## IrCoSi4(11-20) slab (#166), 3.9 Å thick
DFT-PBEsol results
N(E) within ~0.2 eV of E_F: 0.477 states/eV per atom

## ZrNbCN(11-20) slab (#160), 8.0 Å thick
rev-vdW-DF2 results
remark: doubtful: it includes the strain energy of another functional's geometry
surface energy per unit area: 3.17 J m-2

## AgAuSn (#107)
DFT-PBEsol results
remark: doubtful
mean magnitude of the group velocity on the Fermi surface: 9.914 10⁵ m/s

## La4Al3FeO12 (#229)
PET-OMat-S (machine-learned potential) results
average volume per atom: 11.2 Å³/atom

## CdZn2S3 (#119), Au substitutional on Cd (Au(Cd)), 1 of 5 replaced
MACE-MPA-0 (machine-learned potential) results
substitution energy: 1.73 eV

## Na9SbP2 (#71)
DFT-r2SCAN results
average electron effective mass: 0.13 mₑ

## cadmium(II) chloride (CdCl2) (#12), Zn substitutional on Cd (Zn(Cd)), 1 of 12 replaced
PBE+D3(BJ) results
calculated widest DOS gap near the Fermi level E_F: 3.462 eV
calculated occupied-unoccupied gap: 3.462 eV
experiment: undoped CdCl2 (R-3m): band gap = 6.4 eV (single crystal, near-normal-incidence reflectance)

## cubic GeTe (Fm-3m)
rVV10 results
calculated electronic band gap: 0.22 eV
experiment: GeTe (amorphous): optical gap = 0.7 eV (amorphous)